With PET-OMat-S (machine-learned potential), we obtain for TaSi5C6 (P3m1) (ε_biax = +1% in the (0001) plane) an E_strained − E_unstrained of 3.427 meV/atom and a mean biaxial stress (tension positive) of 4.816 GPa.
Calculations on Ag3Cu9Sn4 (Pm) (uniaxially strained by +4.5% along [001], zero transverse strain) with RPBE (remark: doubtful) yield an electronic DOS in a window of about ±0.4 eV centered on the Fermi energy of 0.287 states/eV per atom and an E_strained − E_unstrained of 10.99 meV/atom.
Calculations on NaFe2F7 (Cmmm) with PBE+U yield a net magnetization of 0.00 μB/atom.
With r²SCAN, we obtain for K6ZnSe4 (P63mc) (ε_biax = -1.5% in the (0001) plane) a cell length a of 10.04 angstrom, a unit-cell parameter c of 8.026 angstrom, a ρ of 2.920 g/cm³, an average distance from each atom to its closest neighbor of 2.928 angstrom, a shortest Se–neighbor distance in the first coordination shell of 2.518 angstrom and a longest center-to-vertex distance in the Se coordination polyhedron of 2.542 angstrom.
With PBE+D3(BJ), we obtain for Sr2MgSn2O7 (P-421m) (remark: doubtful: it includes the strain energy of another functional's geometry) a formation energy from the elements of -2.15 eV atom⁻¹.
Calculations on manganese nickel nitride (P-4m2) (ε_biax = +2.4% in the (001) plane, all other strains zero) with PBEsol yield an electronic DOS in a window of about ±0.4 eV centered on the Fermi energy of 0.859 states/eV per atom, a maximum site-projected spin moment of 2.754 Bohr magnetons, an E_strained − E_unstrained of 14.12 meV/atom and a mean biaxial stress (tension positive) of 8.790 GPa.
With PBE0, we obtain for epsilon-indium monoselenide a theoretical VBM–CBM gap of 1.60 eV. Experiment gives InSe (P-6m2) a band gap of 1.31 eV (4 K, near-band-edge photoluminescence peak).
With r²SCAN, we obtain for Ti2GeSi3 (P2/c) (ε_biax = +2% in the (001) plane) a cell volume per atom of 14.9 Å3/atom.
With PBE+D4, we obtain for In2CO (P4/mmm) (ε_biax = +2% in the (001) plane) an electronic DOS in a window of about ±0.2 eV centered on the Fermi energy of 0.161 states/eV per atom and a mean magnitude of the group velocity on the Fermi surface of 7.357 10⁵ m/s.
Calculations on TaTi2C2Si (P3m1) with PBEsol yield a cell volume per atom of 12.0 Å3/atom.
Calculations on Zn2VAsO7 (C2/m) (C2/m ordering, 100% unlike pairs) with PET-OMat-S (machine-learned potential) yield a transverse elastic wave velocity in the polycrystal of 2.617 km/s and a Debye temperature from elastic constants of 378.5 K.
Calculations on Ga4TeSe2S (P3m1) (uniaxially strained by +0.5% along [11-20]) with PBE0@PBE yield a theoretical VBM–CBM gap of 1.66 eV.
With PET-OMat-S (machine-learned potential), we obtain for α-bismuth ferrite (ε_biax = -1% in the (10-10) plane) (remark: not the ground state) a cell volume per atom of 12.8 Å3/atom. In experiments on unstrained BiFeO3 (R3c), the volume is 12.48 Å³/atom (diffraction).
Calculations on beta-silicon nitride (P63/m) with PBE yield a theoretical VBM–CBM gap of 4.25 eV. In the lab, Si3N4 (amorphous) shows a band gap of 5.0 eV (approximate value).
Calculations on HgZnS2 (P3m1) (uniaxially strained by +1.5% along [11-20]) with Stillinger-Weber (force field) yield an E_strained − E_unstrained of 1.344 meV/atom and a uniaxial stress σ (positive in tension) of 1.274 GPa.
With SCAN, we obtain for NiAs-type chromium antimonide (AFM, alternating (10-10) planes) an electronic DOS in a window of about ±0.4 eV centered on the Fermi energy of 0.449 states/eV per atom and a maximum site-projected spin moment of 3.269 Bohr magnetons. Experiment gives CrSb (P63/mmc) an ordered moment of 2.48 μB (for Cr, give or take 0.13, at 1.5 K, by neutron diffraction, on a single crystal).
Calculations on In4GaAlAs6 (P3m1) with PBE (remark: doubtful: it includes the strain energy of another functional's geometry) yield a formation energy from the elements of -0.26 eV atom⁻¹.
With PBEsol, we obtain for VNbC2 (P-6m2) a lowest zone-center optical phonon frequency (negative if imaginary) of 209.5 1/cm.
Calculations on CeNi4Cd (F-43m) (uniaxially strained by -0.75% along [001]) with PBE (remark: without LO-TO splitting) yield a highest Γ-point phonon frequency of 284 1/cm.
With HSEsol, we obtain for K4CrPtF12 (R-3m) (ε_biax = +1.5% in the (0001) plane, all other strains zero) a maximum site-projected spin moment of 1.723 Bohr magnetons.
Calculations on rhombohedral silver bismuth selenide (R-3m) with revTPSS (remark: doubtful: it includes the strain energy of another functional's geometry) yield a formation energy from the elements of -0.26 eV atom⁻¹. Experimentally, AgBiSe2 (P-3m1) has a formation enthalpy of -94.1 kJ/mol, or -0.244 eV/atom (298 K, EMF).
With PBE, we obtain for C5Si3 (P3m1) (under an applied pressure of 2 GPa) a cell volume per atom of 9.1 Å3/atom.
With r²SCAN, we obtain for AgAlMo2O8 (P2) (remark: doubtful: it includes the strain energy of another functional's geometry) a formation energy from the elements of -2.09 eV atom⁻¹.
Calculations on L12 LuAl3 (Pm-3m) (+2% biaxial strain in the (001) plane, other dimensions held) with PBE yield an electronic DOS in a window of about ±0.2 eV centered on the Fermi energy of 0.378 states/eV per atom, an E_strained − E_unstrained of 7.763 meV/atom and a mean biaxial stress (tension positive) of 3.581 GPa.
Calculations on titanium dioxide (C2/c) with PBEsol yield a theoretical min. direct gap of 3.592 eV. In the lab, TiO2 (anatase, I41/amd) shows a smallest direct gap of 3.5 eV.
Calculations on rock-salt indium nitride (in the unit cell of HfN) with PBE yield a theoretical VBM–CBM gap of 0.82 eV. As measured, unstrained InN (wurtzite, P63mc) has a band gap of 0.69 eV (0 K).
With PBE, we obtain for HfNbC2 (P4/mmm) (ε_biax = +1.5% in the (001) plane) (remark: without LO-TO splitting) a highest Γ-point phonon frequency of 621 1/cm.
With LDA, we obtain for cinnabar-type mercury telluride a theoretical min. direct gap of 0.556 eV. Measurements on HgTe (F-43m) find a band gap of 0.0 eV (300 K).
Calculations on AgInBi2 (Immm) with PBE yield an electronic DOS in a window of about ±0.2 eV centered on the Fermi energy of 0.493 states/eV per atom and a mean magnitude of the group velocity on the Fermi surface of 8.574 10⁵ m/s.
Calculations on Ti2SSe3 (P3m1) with rev-vdW-DF2 yield a C44 of 4.98 GPa and a ν (Hill average) of 0.313.
Calculations on Ba2TiPbO6 (Fm-3m) with PBEsol yield a static dielectric constant of 44.9.
With PBEsol, we obtain for TaSi7C8 (R3m) (remark: doubtful: it includes the strain energy of another functional's geometry) a formation energy from the elements of -0.13 eV atom⁻¹.